Simulation summary

When PbS (Fm-3m) is measured, the volume is 25.91 Å³/atom (150 K, diffraction).
Task: estimate the RPBE result for galena (lead(II) sulfide).
Answer: mean atomic volume 28 Å³/atom

Task: estimate the PET-OMAD-S (machine-learned potential) result for Au4Ag (space group C2/m, monoclinic).
Answer: bulk elastic modulus 147 GPa

In experiments on Ni0.75Pd0.25 (alloy, Fm-3m), the saturation moment per atom is 0.59 μB.
Q: What does r2SCAN give for Ni3Pd (space group Fm-3m, cubic)?
A: The net magnetic moment μ is 0.6 μB/atom.

Task: estimate the rev-vdW-DF2 result for Ge2BiSb3Te8 (space group Pm, monoclinic) (biaxially strained by +1.5% in the (001) plane).
Answer: elastic strain energy 2.921 meV per atom and half-trace of the in-plane stress tensor (compression negative) 0.980 GPa

Experimentally, Au (Fm-3m) has a volume of 16.88 Å³/atom (293 K, diffraction).
Q: What does PBE give for bcc gold?
A: The mean atomic volume is 18 Å³/atom.

Task: estimate the PBEsol result for silver sulphide (space group P2_1/m, monoclinic).
Answer: shortest interatomic distance involving Ag 2.390 Å

Task: estimate the PBEsol result for HfZrSi2O8 (space group I-4m2, tetragonal) (biaxially strained by -4.5% in the (110) plane).
Answer: calculated min. direct gap 4.927 eV

Q: What does Stillinger-Weber (force field) give for ordered CdSe0.5Te0.5 (space group R3m, rhombohedral) (biaxially strained by -1.5% in the (0001) plane)?
A: The mean atomic volume is 30 Å³/atom.

Q: What does rev-vdW-DF2 give for NiTiCl6 (space group R3, rhombohedral) (biaxially strained by -3% in the (0001) plane)?
A: The length of lattice vector a is 5.801 Å, the cell length c is 17.31 Å, the D_calc is 3.152 g/cm^3, the average nearest-neighbor distance ⟨dNN⟩ is 2.344 Å, the shortest Ti–neighbor distance in the first coordination shell is 2.342 Å and the first-shell Ti bond distance (max.) is 2.342 Å.

Task: estimate the PBEsol result for MnCoAs4 (space group P2/m, monoclinic) (+2% (001) biaxial strain, out-of-plane dimension fixed).
Answer: net magnetic moment μ 0.1 μB/atom

Task: estimate the r2SCAN result for Sr2Zr2Ir4Ga (space group C2/m).
Answer: electronic density of states near the Fermi level (within about 0.2 eV) 0.548 states/eV per atom

Q: What does LDA give for Hg6S2Se3Te (space group P3m1, trigonal) (biaxially strained by +1% in the (0001) plane)?
A: The mean atomic volume is 28 Å³/atom.

Q: What does r2SCAN give for HfSi (space group Cmcm)?
A: The electronic density of states near the Fermi level (within about 0.4 eV) is 0.304 states/eV per atom.

Q: What does SevenNet-l3i5 (machine-learned potential) give for Pb3MgSnS5 (space group I4mm, tetragonal) (biaxially strained by +1% in the (100) plane)?
A: The mean atomic volume is 26 Å³/atom.

Task: estimate the PET-OMat-S (machine-learned potential) result for CoAuCuIn (space group F-43m) (-1.2% biaxial strain in the (110) plane).
Answer: elastic strain energy 3.124 meV per atom and half-trace of the in-plane stress tensor (compression negative) -2.807 GPa

Q: What does revPBE+D3 give for MgHg2SeTe2 (space group P3m1, trigonal) (remark: without LO-TO splitting)?
A: The highest Γ-point phonon frequency is 299 cm^-1.

Q: What does r2SCAN give for HfZr (space group R-3m)?
A: The formation energy is 0.1 eV atom⁻¹.

Task: estimate the PBE result for ordered Ge0.25Si0.75 (space group Pm, monoclinic) (biaxially strained by -3% in the (001) plane).
Answer: first-shell Ge bond distance (max.) 2.415 Å and out-of-plane strain normal to (001) 1.287 %

Task: estimate the EAM (force field) result for FePtNi2 (space group P2/m, monoclinic).
Answer: bulk elastic modulus 180 GPa

Task: estimate the PET-OMat-S (machine-learned potential) result for LaScAl2O6 (space group Imm2, orthorhombic).
Answer: mean atomic volume 11 Å³/atom

Q: What does PBE give for Ta2MoOs (space group Fm-3m) (+1.5% biaxial strain in the (001) plane)?
A: The D_calc is 16.02 g/cm^3, the average nearest-neighbor distance ⟨dNN⟩ is 2.794 Å, the shortest Mo–neighbor distance in the first coordination shell is 2.794 Å, the first-shell Mo bond distance (max.) is 2.794 Å and the out-of-plane strain normal to (001) is -0.875 %.

Q: What does r2SCAN+rVV10 give for CrReO6 (space group P4mm, tetragonal)?
A: The formation energy is -1.6 eV atom⁻¹.

Q: What does PBE+D3(BJ) give for TiSSe (space group P3m1, trigonal)?
A: The D_calc is 4.559 g/cm^3, the average nearest-neighbor distance ⟨dNN⟩ is 2.451 Å, the length of lattice vector a is 3.417 Å, the cell length c is 5.723 Å and the Ti-site bond length averaged over the 6 nearest neighbours is 2.477 Å.

Task: estimate the PBE result for yttrium tantalate (space group Cmmm, orthorhombic).
Answer: θD^el 473.4 K